Computed values

rubidium potassium silver phosphide (Rb<sub>3</sub>KAg<sub>2</sub>P<sub>2</sub>) (Pm) by hybrid DFT (HSE06) => calculated largest E<sub>g</sub> near the Fermi energy 1.806 eV, calculated HOMO-LUMO gap 1.806 eV
Bi<sub>2</sub>S<sub>3</sub>Sb<sub>2</sub>Se<sub>3</sub> (Pmc2<sub>1</sub>), 2D slab, 1-layer slab by r2SCAN+D3(BJ) => cleaving energy 0.55 J/m²
intermetallic Pt<sub>2</sub>Ag<sub>3</sub> (R-3m), (10-11) face, 9.6 Å slab by DFT (r2SCAN) (remark: doubtful) => work function 4.74 eV
FeSn2 (I4/mcm), Rh substituting for Fe, 1 in 8 by PET-OMat-S (machine-learned potential) (remark: not the ground state) => substitution energy -1.01 eV
intermetallic IrNi<sub>5</sub> (Amm2) by MS-PBEl => electronic DOS in a window of about ±0.4 eV centered on the Fermi energy 1.229 states/eV per atom, spin polarization P close to the Fermi level -43.43 %, maximum local spin moment 0.928 Bohr magnetons
GeMg<sub>2</sub>N<sub>4</sub>Sn (Pmn2<sub>1</sub>), Si<sub>Sn</sub> defect, site fraction 1/4 by r2SCAN+rVV10 => substitution energy -2.71 eV
intermetallic Ti<sub>2</sub>Ru<sub>3</sub>Ni<sub>2</sub>Al<sub>3</sub> (P4mm), (110) face, 8.5 Å slab by HISS (remark: doubtful: it includes the strain energy of another functional's geometry) => E<sub>surf</sub> 2.53 J/m²
tantalum tungsten selenide (TaWSe<sub>4</sub>) (Pmma), 2D slab, 1-layer slab by r2SCAN+rVV10 => work function 5.48 eV
WMoSe2Te2 (Cm) by optB88-vdW (remark: doubtful: it includes the strain energy of another functional's geometry) => heat of formation -0.28 eV atom⁻¹
Y2CoPdC (P4/mmm), Cd substituting for Pd, 1 in 6 by DFT (r2SCAN) => substitution energy 0.88 eV
TiNi2ZnAl4 (C2/m) by SG4 => electronic DOS in a window of about ±0.4 eV centered on the Fermi energy 0.424 states/eV per atom
intermetallic CoNi (P-3m1), neutral V<sub>Ni</sub> defect, 36 atoms per supercell by DFT (r2SCAN) => electronic DOS in a window of about ±0.4 eV centered on the Fermi energy 0.871 states/eV per atom, spin polarization P close to the Fermi level -66.05 %, maximum local spin moment 1.905 Bohr magnetons
magnesium zinc sulfide (MgZn<sub>3</sub>S<sub>4</sub>) (P3m1), neutral V<sub>S</sub> defect (site 8 of 8), 48 atoms per supercell by DD-r2SCANH => calculated largest E<sub>g</sub> near the Fermi energy 3.401 eV, calculated HOMO-LUMO gap 3.401 eV [expt.: Zn0.75Mg0.25S (alloy, P63mc): band gap 3.95 eV (film, 300 K, optical transmission)]
cesium manganese bromide (Cs<sub>2</sub>MnBr<sub>6</sub>) (Fm-3m) by DFT (PBEsol) => heat of formation -1.35 eV atom⁻¹
cobalt silicide (CoSi<sub>31</sub>) (R3), dopants on nearby sites by DFT (r2SCAN) (remark: doubtful: the moment doesn't fit the electron count, so bands are partly filled on this k-mesh) => calculated HOMO-LUMO gap 0.000 eV
Ge<sub>2</sub>SiSn (C222), neutral V<sub>Sn</sub> defect (site 2 of 2), 24-atom supercell, referenced to the pure elements by DFT (r2SCAN) => formation energy 2.74 eV
HgZn2Se3 (P3m1), Fe substituting for Zn (site 4 of 4), 1 in 12 by DFT (LDA) (remark: doubtful: the moment doesn't fit the electron count, so bands are partly filled on this k-mesh) => total magnetization of the cell 4.222 Bohr magnetons, maximum local spin moment 3.413 Bohr magnetons
Mg2Cd3STe4 (R3m) by PET-MAD-S 1.6 (machine-learned potential) => minimum optical phonon frequency ω<sub>min</sub> at the Γ point (imaginary modes negative) 20.55 cm^-1
Ca<sub>6</sub>OS<sub>7</sub>V (I4mm) by DFT (PBEsol) => magnetization M 0.07 Bohr magnetons per atom
calcium magnesium fluoride (CaMgF<sub>4</sub>) (C2/c), (110) face, 9.6 Å slab by HISS => electron affinity (EA) 0.77 eV
intermetallic Y<sub>3</sub>Rh<sub>2</sub>Sn, thin (101)-oriented layer, roughly 10 angstroms thick, using the ordered phase's crystallographic axes, outermost rhodium atoms replaced by iridium by DFT (PBEsol) => electronic DOS in a window of about ±0.2 eV centered on the Fermi energy 0.658 states/eV per atom
zirconium titanium silicide (Zr<sub>2</sub>TiSi<sub>2</sub>) (P4/mbm), (100) face, 3.4 Å slab by DFT (r2SCAN) => electronic DOS in a window of about ±0.2 eV centered on the Fermi energy 1.101 states/eV per atom
strontium zirconium tin oxide (Sr<sub>2</sub>ZrSnO<sub>6</sub>) (P2<sub>1</sub>/c), (010) face, 5.8 Å slab by r2SCAN+D3(BJ)-ATM => electron affinity (EA) 1.83 eV
ClCuI (C2/m), 2D slab, 2 layers thick by PBEsol+DMFT => calculated VBM–CBM gap 0.00 eV
BrI<sub>3</sub>Na<sub>4</sub> (Pm-3m), Te<sub>I</sub> defect, site fraction 1/12 by LAK => total magnetization of the cell 1 Bohr magnetons, maximum local spin moment 0.425 Bohr magnetons
Cs4BeP2 (R-3m) by DFT (PBEsol) => conduction-band effective mass 0.33 m_0
intermetallic Y<sub>2</sub>PdAu<sub>3</sub>Ga<sub>4</sub> (P-4m2), neutral Au<sub>Y</sub> defect, 30 atoms per supercell by r2SCAN+SOC => electronic DOS in a window of about ±0.4 eV centered on the Fermi energy 0.397 states/eV per atom
calcium cobalt arsenide (CaCo<sub>2</sub>As<sub>2</sub>) (P4/nmm), (100) face, 6.1 Å slab by DFT (r2SCAN) => electronic DOS in a window of about ±0.2 eV centered on the Fermi energy 0.621 states/eV per atom, spin polarization P close to the Fermi level -10.40 %, maximum local spin moment 1.421 Bohr magnetons
ilmenite-type zinc metastannate, (0001) face, 18.7 Å slab by HSE06@PBE => ionisation energy 8.19 eV
BC<sub>2</sub>LaY (I4mm), (100) face, 5.6 Å slab by r2SCAN+SOC => electronic DOS in a window of about ±0.2 eV centered on the Fermi energy 0.606 states/eV per atom
yttrium copper telluride (Y<sub>2</sub>CuTe), thin (010)-oriented layer, roughly 11 angstroms thick, using the ordered phase's crystallographic axes, outermost tellurium atoms replaced by selenium by GAM => electronic DOS in a window of about ±0.2 eV centered on the Fermi energy 0.996 states/eV per atom
calcium zinc silicide (Ca<sub>3</sub>Zn<sub>2</sub>Si<sub>4</sub>) (C2/m), (010) face, 6.1 Å slab by hybrid DFT (HSE06) => calculated VBM–CBM gap 0.00 eV